MACE-MPA-0 (machine-learned potential) predicts that trigonal MgCdSSe (space group P3m1) has a V/N of 26.7 A^3/atom.

HSE06@PBE predicts that a two-dimensional structure of gallium selenide has a theoretical energy band gap of 3.02 eV.

DFT-PBEsol predicts that ringwoodite (magnesium orthosilicate) has a length of lattice vector a of 8.077 Å, a crystal density of 3.547 g/cm^3, an average nearest-neighbour interatomic distance of 1.785 Å, a d_min(Mg–first shell) of 2.064 Å and a distance from Mg to its farthest first-shell neighbor of 2.064 Å. When it is measured, a = 8.071 Å (ringwoodite) and the density is 3.563 g/cm³ (γ (ringwoodite), 298 K).

DFT (LDA) gives hexagonal TaWS4 (space group P-6m2) a density of states N(E) averaged over approximately E_F ± 0.2 eV of 0.388 states/eV per atom.

SevenNet-0 (machine-learned potential) predicts that triclinic Zr7P4O8 (space group P-1) (+1.5% strain applied along the [010] axis) has a V/N of 16.6 A^3/atom.

PET-MAD-S 1.6 (machine-learned potential) predicts that trigonal GaIn2B3Sb6 (space group P3m1) has a V/N of 24.7 A^3/atom.

DFT-r2SCAN predicts that rock-salt SrS (space group Fm-3m) (+3.6% biaxial strain in the (110) plane) has a V/N of 29.0 A^3/atom. In the lab, unstrained SrS (Fm-3m) shows a volume of 27.14 Å³/atom (diffraction).

DFT-PBE predicts that NbTiV2Si4 (space group Pmmm) (-1% biaxial strain in the (010) plane) has a density of states N(E) averaged over approximately E_F ± 0.2 eV of 0.625 states/eV per atom.